Calculated properties

| formula | symmetry | system | functional | remark | calculated smallest direct gap [eV] | experimental value |
|---|---|---|---|---|---|---|
| AgCoOS | No. 160 | - | DFT (PBE) | - | 0.244 | - |
| Sr2NCl | No. 166 | - | DFT (r2SCAN) | - | 2.146 | - |
| Pb2TiSnO6 | No. 123 | - | r2SCANh | - | 2.884 | - |
| Cd4PTe2Br | No. 25 | +2.4% uniaxial strain along [100], other dimensions held | HSE03 | - | 0.947 | - |
| In2GaAlP4 | P-4m2 | - | GW (G0W0@PBE) | - | 1.780 | - |
| zinc-blende GaSb | F-43m | - | DFT (LDA) | doubtful: the gap is so narrow that the bands may be crossed or inverted | 0.076 | band gap = 0.68 eV (zinc-blende, direct) |
| PbTiO3 | No. 38 | -3% biaxial strain in the (100) plane | optB88-vdW | - | 2.233 | - |
| wurtzite CdTe | - | - | TASK | - | 1.868 | CdTe (P63mc): band gap = 1.47 eV (film, UV-Vis absorption) |
| C3Si3N8 | Pm | - | HSE06@PBE | - | 3.838 | - |
| Pb2HfTiO6 | P4/mmm | - | DFT (PBE) | - | 2.349 | - |
| BiSb3Se4Te2 | No. 6 | - | PBE+D3 | - | 0.316 | - |
| GeSiCSn | No. 31 | -1% uniaxial strain along [001] | hybrid DFT (HSE06) | - | 0.804 | - |
| MgGeO2 | No. 36 | - | HSE06@PBE | - | 3.412 | - |
| matlockite-type SrFCl | No. 129 | - | DFT (r2SCAN) | - | 6.509 | - |
| GaAl2B3N6 | No. 8 | - | HSE06@PBE | - | 5.673 | - |
| SnGe3S2Se2 | No. 44 | - | HSE03 | - | 0.736 | - |
| Mg2CdCaS4 | No. 8 | - | PW91 | - | 2.571 | - |
| SnSi2Ge3 | Imm2 | +1% uniaxial strain along [001] | HSE06@PBE | - | 1.168 | - |
| HfSiC2 | No. 186 | - | DFT (PBE) | - | 1.105 | - |
| As2Sb2Se3Te3 | - | sheet | DFT (LDA) | - | 0.534 | - |
| WS2 | No. 194 | +1.2% biaxial strain in the (0001) plane | PBE+D3(BJ) | - | 1.675 | unstrained WS2 (P63/mmc): smallest direct gap = 1.98 eV (300 K, A exciton transition energy, exciton binding not added) |
| ordered Mg0.5Hg0.5Se | No. 156 | -1.5% uniaxial strain along [1-100] | GW (G0W0@PBE) | - | 0.790 | - |
| ordered Cs0.75Rb0.25Cl | No. 65 | +2% biaxial strain in the (001) plane, other dimensions held | HSE06@PBE | - | 6.016 | - |
| Bi2O2S | No. 139 | - | PW91 | - | 1.422 | - |
| SrCaZr2O6 | Fm-3m | - | HSE03 | - | 4.642 | - |
| cubic CsPbF3 | - | -1% uniaxial strain along [111] | HSE06@PBE | - | 3.247 | - |
| Ga3AlSbAs3 | No. 6 | - | HSE06@PBE | doubtful: the step to a band edge, which was taken from another method's bands, may not hold here | 1.008 | - |
| calcite-type GaBO3 | - | -2.4% biaxial strain in the (0001) plane | GLLB-SC | - | 7.176 | - |
| GeSiN2O | Cm | -3.6% biaxial strain in the (001) plane, other dimensions held | PBE0 | - | 7.170 | - |
| orthorhombic KNbO3 | - | - | DFT (PBEsol) | - | 2.770 | - |
| Ga4Al2SbPAs4 | C2 | - | DFT (LDA) | - | 0.493 | - |
| CdZnS2 | R3m | -1% biaxial strain in the (0001) plane | HSE06@PBE | - | 2.232 | - |